Simulation summary

VPd2Pt2 in P4/n (2 + 2 superlattice) was studied in PET-OMat-S (machine-learned potential), where its cell volume per atom equals 14.9 A^3/atom.
MgZnC3 in P2/m (1 + 1 superlattice) was studied in DFT-HSE06, where its cell volume per atom equals 12.3 A^3/atom.
CuAl in Pm-3m was studied in PET-OMat-S (machine-learned potential), where its cell volume per atom equals 13.2 A^3/atom. Experimentally, CuAl (C2/m) has a volume of 14.03 Å³/atom (diffraction).
BSi2As in I-42d was studied in DFT-r2SCAN, where its cell volume per atom equals 16.2 A^3/atom.
Within PET-OMAD-S (machine-learned potential), TiVB2 in Amm2 (1 + 1 superlattice) is found to have a cell volume per atom of 9.6 A^3/atom.
Ni6MnBi in Fm-3m (1 + 1 superlattice) was studied in PET-OMat-S (machine-learned potential), where its cell volume per atom equals 12.7 A^3/atom.
MgSnSe2 in P4/mmm (1 + 1 superlattice) was studied in DFT-PBEsol, where its cell volume per atom equals 23.7 A^3/atom.
ordered HfTaIn0.5Ga0.5 in P2/m (1 + 1 superlattice) was studied in PET-OMat-S (machine-learned potential), where its cell volume per atom equals 19.6 A^3/atom.
ordered Ta2Mo0.5W0.5Fe in P4/mmm (1 + 1 superlattice) was studied in EAM (force field), where its cell volume per atom equals 15.4 A^3/atom.
Within DFT-PBEsol, FePtAuCu in I-4m2 is found to have a cell volume per atom of 13.8 A^3/atom.
Within PET-OMat-S (machine-learned potential), HfCoB3 in Cmcm is found to have a cell volume per atom of 9.2 A^3/atom.
KBaP in F-43m was studied in DFT-HSE06, where its cell volume per atom equals 37.1 A^3/atom.
Pt6AgAu in P4/mmm (2 + 2 superlattice) was studied in DFT-r2SCAN, where its cell volume per atom equals 15.7 A^3/atom.
VPdPt4 in C2/m was studied in DFT-HSE06, where its cell volume per atom equals 14.6 A^3/atom.
Within DFT-r2SCAN, Sn2Ge2SeSTe2 in Pm (1 + 1 superlattice) is found to have a cell volume per atom of 27.6 A^3/atom.
ordered Sr0.5Ca0.5GeO3 in Pmma (2 + 2 superlattice) was studied in DFT-HSE06, where its cell volume per atom equals 10.7 A^3/atom.